Simulation summary

BaPtGaSn₂ (I4mm) | GGA-PBEsol | calculated band gap: 0.0 eV
InBAl₄P₂Sb₄ (Pmm2), superlattice with 2/2 periodicity | HSE (remark: doubtful) | calculated band gap: 0.3 eV
anatase-type ZrO₂ | RS-DDH | calculated band gap: 6.1 eV; vs expt.: ZrO2 (phase not stated): band gap = 5.8 eV (indirect)
Pd₃Cd (P6₃/mmc) | HSE03 | calculated band gap: 0.0 eV
GaAlO3 (R3c) | B3PW91 | calculated band gap: 6.1 eV; vs expt.: GaAlO3 (alloy, R-3c): band gap = 6.45 eV (film, XPS energy-loss onset)
K2FeRuO6 (Fm-3m), 1 + 1 superlattice | vdW-DF-C09 | calculated band gap: 0.0 eV
Bi₂Se₂ICl (P3m1), superlattice with 1/1 periodicity | HSE06+D3(BJ) | calculated band gap: 1.6 eV
Ag₂AlGaO₄ (P6̄m2), superlattice with 2/2 periodicity | SCAN | calculated band gap: 1.3 eV
YZrCoNiAl (Pmm2), 1 + 1 superlattice | HSE | calculated band gap: 0.0 eV
Hf₃Zr₃Ge₂N (P31m), superlattice with 1/1 periodicity | r²SCAN | calculated band gap: 0.0 eV
ordered Sr₀.₅Ca₀.₅O (R3̄m), superlattice with 2/2 periodicity | MVS | calculated band gap: 4.0 eV
ordered ZrIn₀.₅Al₀.₅ (Cmmm) | HSE | calculated band gap: 0.0 eV